{"formula": "Mo₄ScZr", "sg": "No. 216", "case": "at a pressure of 10 GPa", "xc": "BLYP", "N(E) within ~0.2 eV of E_F [states/eV per atom]": 0.662}
{"formula": "Ge₂O₆TiZr", "sg": "No. 99", "xc": "PBE", "harmonic mean of the directional hole effective masses [m0]": 0.717}
{"formula": "N₂NbZr", "sg": "No. 187", "xc": "PET-OMat-S (machine-learned potential)", "volume [Å³ per atom]": 11}
{"formula": "GeN₄Si₂", "sg": "No. 6", "case": "(100) plane strained biaxially by -2.4%", "xc": "PBE", "calculated smallest direct gap [eV]": 3.599}
{"formula": "SiZn₅", "sg": "No. 155", "xc": "PBE", "ρ [g/cm^3]": 5.979, "mean distance to the closest neighbouring atom [Å]": 2.596, "lattice parameter a [Å]": 4.458, "cell parameter along the c axis [Å]": 17.19, "avg. NN distance at the Si site (6 neighbors) [Å]": 2.630}
{"formula": "PtSiTi", "sg": "No. 62", "case": "(001) plane strained biaxially by +2%", "xc": "MACE-MPA-0 (machine-learned potential)", "volume [Å³ per atom]": 15}
{"formula": "MgO₂Zn", "sg": "No. 156", "xc": "GW (G₀W₀@PBEsol)", "calculated smallest direct gap [eV]": 3.534, "experiment": "MgO2Zn (alloy, P63mc): band gap = 4.5 eV (film)"}
{"formula": "Fe₃Si₃Sm₂Zn₃", "sg": "No. 38", "xc": "PBE", "volume [Å³ per atom]": 17}
{"formula": "C₃Ge₂NbSi₄", "sg": "No. 156", "case": "at a pressure of 12 GPa", "xc": "PBEsol", "lattice parameter a [Å]": 2.957, "cell parameter along the c axis [Å]": 16.72, "ρ [g/cm^3]": 5.071, "mean distance to the closest neighbouring atom [Å]": 2.022, "shortest center-to-vertex distance in the C coordination polyhedron [Å]": 1.807, "longest C bond length in the first coordination shell [Å]": 1.887}
{"formula": "HfS₈Zr₃", "sg": "No. 121", "xc": "PBEsol", "effective mass of electrons [m0]": 0.21}
{"formula": "EuH₂", "sg": "No. 225", "xc": "r2SCAN", "formation energy from the elements [eV atom⁻¹]": -0.7}
{"formula": "Al₂B₂N₃Sb", "sg": "No. 156", "case": "at a pressure of 5 GPa", "xc": "PBEsol", "volume [Å³ per atom]": 11}
{"formula": "Mn3Ir", "sg": "P63/mmc", "case": "-2.25% uniaxial strain along [1-100]", "xc": "PBE", "mean transverse strain ε_trans [%]": 0.647}
{"formula": "Y3InN4", "sg": "R-3m", "xc": "PBEsol", "calculated band gap E_g [eV]": 0.9}
{"formula": "chalcopyrite AlCuTe₂", "case": "uniaxial [110] strain of -1.2%", "xc": "PBEsol", "remark": "without LO-TO splitting", "top zone-centre optical mode [cm⁻¹]": 326}
{"formula": "Zintl phase NaTl", "case": "(110) plane strained biaxially by +1%", "xc": "PBEsol", "N(E) within ~0.2 eV of E_F [states/eV per atom]": 0.425, "average Fermi velocity [10⁵ m/s]": 6.490}